DFT results

According to CAM-B3LYP, Ga6Al2Se5S3 (space group P3m1) (at 1 GPa) has a calculated band gap of 4.4 eV.
At the r2SCAN meta-GGA level, GeSi7 (space group Cm) shows a shortest distance from Ge to its first shell of neighbours of 2.386 Å and a longest distance from Ge to its first shell of neighbours of 2.401 Å.
According to PET-OMat-S (machine-learned potential), CuGaSnSe4 (space group I-4) (+2% equibiaxial strain in (001)) has an energy relative to the unstrained cell of 2.672 meV/atom and a mean in-plane stress, positive in tension of 0.815 GPa.
According to HSE06 hybrid DFT, Rb3KCu2P2 (space group Pm) has a lattice constant a of 6.252 Å, a lattice constant b of 5.997 Å, a lattice constant c of 6.489 Å, a density of 3.473 g/cm³, a mean distance to the nearest neighbour of 2.846 Å and a β of the conventional cell of 107.8 °.
At the r2SCAN+rVV10 level, VSnS3Se (space group Pm) shows an energy of formation of -0.7 eV per atom.
According to r2SCAN meta-GGA, Tl6WO12 (space group R-3) has a lattice constant a of 9.783 Å, a lattice constant c of 9.416 Å, a density of 10.23 g/cm³ and a mean distance to the nearest neighbour of 2.056 Å.
Experiment gives C6H6O7 (P212121) at ambient pressure a volume of 9.64 Å³/atom (292 K, diffraction). According to rVV10, C6H6O7 (space group P212121) (at 2 GPa) has a volume of 9 Å³ per atom.
According to TASK, Cd2HgSeTe2 (space group Imm2) (with the lattice vectors of Pb2HgSeTe2) (remark: doubtful: a control may not isolate what it is meant to, or may not be quite as described) has a density of states within about 0.2 eV of the Fermi level of 0.428 states/eV per atom.